At the r²SCAN level, YZrAs4 (space group P2_1/m, #11) shows a calculated density of 6.49 g/cm³, a decomposition energy ΔEd (compound minus competing phases) of 73 meV/atom, an energy of cohesion of 4.56 eV/atom and a density of states at the Fermi level of 0.36 per eV per atom.

According to HSE, Nb2Mo2O11 (space group C2) has a computed direct band gap of 3.58 eV.

At the r2SCAN+rVV10 level, EuCl2 (space group Pnma) shows a shear modulus of 18 GPa and an elastic modulus of 46 GPa.

At the r²SCAN level, Ba2GdBiO6 (space group Fm-3m, #225) shows a cell volume per atom of 16 Å^3/atom.

According to DD-r2SCANH with spin-orbit coupling, sodium cuprate(III) (space group C2/m, #12) has a minimum direct energy gap less the fundamental gap with the dielectric-dependent hybrid DD-r²SCANH of 0.41 eV.

At the r2SCAN+rVV10 level, NaB3O5 (space group P21) shows a bulk elastic modulus of 93 GPa.

According to r2SCAN+U, CaFeF6 (space group P2_1, #4) (remark: the magnetic order is undecided) has a net spin moment of 0.5 μB/atom.

In the lab, Fe2O3 (R-3c) shows a volume of 10.06 Å³/atom (diffraction). According to HSE06+D3, ferric oxide (space group C2/m, #12) has a cell volume per atom of 11 Å^3/atom.

According to PBEsol+DMFT at 600 K, YCr(BO3)2 (space group R-3) (double counting: following, kelvin: 600) has a relative DMFT spectral weight of the magnetic ions at the poorer gap edge (taken as 0 for no gap or a gap set by a wide band) of 73 % and a DMFT lasting moment m averaged over the Cr sites of 3.0 Bohr magnetons.

According to r2SCAN+D4, PNH3Br3 (space group P-1, #2) has a cell volume per atom of 20 Å^3/atom.

According to r2SCAN+U, lithium nickel oxide (space group C2/m, #12) (element: Li) has a mean binding energy of the Li of 3.95 eV per atom, a mean voltage for removing all the Li of 3.95 V, a swelling with the Li, against the emptied crystal of 8.6 %, an energy above rivals with all the Li removed of 133 meV per atom and a mean voltage of taking out all its Li of 3.95 V.

In the lab, NaPO3 (Pnma) shows a density of 2.49 g/cm³ (anhydrous). At the HSE level, sodium metaphosphate (space group C2, #5) shows a computed direct band gap of 7.30 eV and a calculated density of 2.51 g/cm³.

According to r2SCAN+rVV10, Hg3AsS4Cl (space group R3m, #160) has a calculated density of 5.90 g/cm³, a decomposition energy ΔEd (compound minus competing phases) of 52 meV/atom and an energy of cohesion of 2.40 eV/atom.

According to r2SCAN+rVV10, Cs2TiVCl6 (space group P-3m1) has a cell volume per atom of 27 Å^3/atom.

According to constrained RPA (on r2SCAN's bands without spin), V2O4·H2O (space group Fmm2, #42) (bands: r2scan) has a cRPA Hubbard U for the frontier d bands of 4.7 eV, a cRPA U/W ratio of the frontier d bands of 2.98 and an energy cost of moving an electron between two ions divided by the hopping broadening of its orbitals of 3.21.

According to r2SCAN+rVV10, BaNbO2(OH)3 (space group P1, #1) has a net spin moment of 0.0 μB/atom.